Calculated properties

At the r2SCAN+rVV10 level, Br3LiSn (space group R3c, No. 161) shows a calculated energy band gap of 3.28 eV. According to r2SCAN, potassium iodate (space group R3, No. 146) has a calculated energy band gap of 3.37 eV. Experiment gives KIO3 (P1) an optical gap of 4.02 eV (single crystal, 298 K, optical absorption edge). At the r2SCAN level, cubic rubidium nickel trifluoride shows a calculated energy band gap of 3.18 eV. According to HSEsol, AgP2ScSe6 (space group P-31c, No. 163) has a calculated energy band gap of 2.44 eV. At the HSE06 level, LiNaS5Sn2 (space group C222_1, No. 20) shows a calculated energy band gap of 2.94 eV. At the PBE level, BaCs2I4 (space group Fd-3m, No. 227) shows a calculated energy band gap of 3.91 eV. At the HSE06 level, LuNa2O4Y (space group C2/c, No. 15) shows a calculated energy band gap of 5.73 eV. According to r2SCAN+rVV10, Ac2HfS4Se (space group Pmc2_1, No. 26) has a calculated energy band gap of 0.53 eV. According to HSE06, chalcopyrite copper aluminium diselenide (space group I-42d, No. 122) has a calculated energy band gap of 2.33 eV. When it is measured, the band gap is 2.67 eV (chalcopyrite). According to r2SCAN+U, O11Ti8 (space group P1, No. 1) has a calculated energy band gap of 0.89 eV. At the PBEsol level, BO4V (space group I-4, No. 82) shows a calculated energy band gap of 2.94 eV. At the r2SCAN level, NaRa2IO6 (space group Fm-3m) shows a calculated energy band gap of 3.03 eV. At the r2SCAN+rVV10 level, KTlAu2I4 (space group I422) shows a calculated energy band gap of 2.84 eV. According to HSE06, AgNaSe (space group P4/nmm, No. 129) has a calculated energy band gap of 1.26 eV. At the PBE level, strontium fluorosilicate (space group R-3, No. 148) shows a calculated energy band gap of 7.16 eV. At the PBE level, TiCrFe4Si2 (space group I41/amd) shows a calculated energy band gap of 0.10 eV. According to HSE06, ullmannite (nickel antimonide sulfide) has a calculated energy band gap of 0.00 eV. As measured, it has a band gap of 0 eV (metallic, no gap). According to HSE06, CsNaSe (space group P4/nmm, No. 129) has a calculated energy band gap of 3.11 eV. According to HSE06, LiNOSi (space group Pmn2_1, No. 31) has a calculated energy band gap of 6.88 eV. According to HSEsol, Cu2Mg2SSe2 (space group P-3m1, No. 164) (spin polarisation off) has a calculated energy band gap of 1.74 eV. At the r2SCANh level, calcium metagermanate (space group C2/c, No. 15) shows a calculated energy band gap of 4.80 eV. According to DD-r2SCANH with spin-orbit coupling, layered antiperovskite Li7O2Br3 (space group I4/mmm) has a calculated energy band gap of 7.56 eV. At the r2SCAN level, CaGeLi2 (space group Pmmn, No. 59) shows a calculated energy band gap of 0.00 eV. According to DD-r2SCANH, Ca4Cl2NP (space group R-3m, No. 166) has a calculated energy band gap of 2.28 eV. According to r2SCAN, CsNaO2 (space group Pmmn, No. 59) has a calculated energy band gap of 2.45 eV. According to r2SCAN, MnFeCoSi (space group F-43m) has a calculated energy band gap of 0.00 eV. At the PBE level, ScMgPt2 (space group Fm-3m) shows a calculated energy band gap of 0.00 eV. At the r2SCAN+rVV10 level, zinc phosphorus triselenide (space group P-1, No. 2) shows a calculated energy band gap of 2.08 eV. According to HSE06, Au2CdO2 (space group I4_1/amd, No. 141) has a calculated energy band gap of 0.90 eV. At the PBE level, magnesium metagermanate ilmenite shows a calculated energy band gap of 3.66 eV. When MgGeO3 (Pbca) is measured, the optical gap is 5.68 eV (polycrystal, 295 K, diffuse reflectance). According to r2SCAN, Cd2CsLiTe3 (space group Pmm2, No. 25) has a calculated energy band gap of 1.15 eV. According to HSE06, CuO4TlY2 (space group R-3m, No. 166) has a calculated energy band gap of 1.51 eV.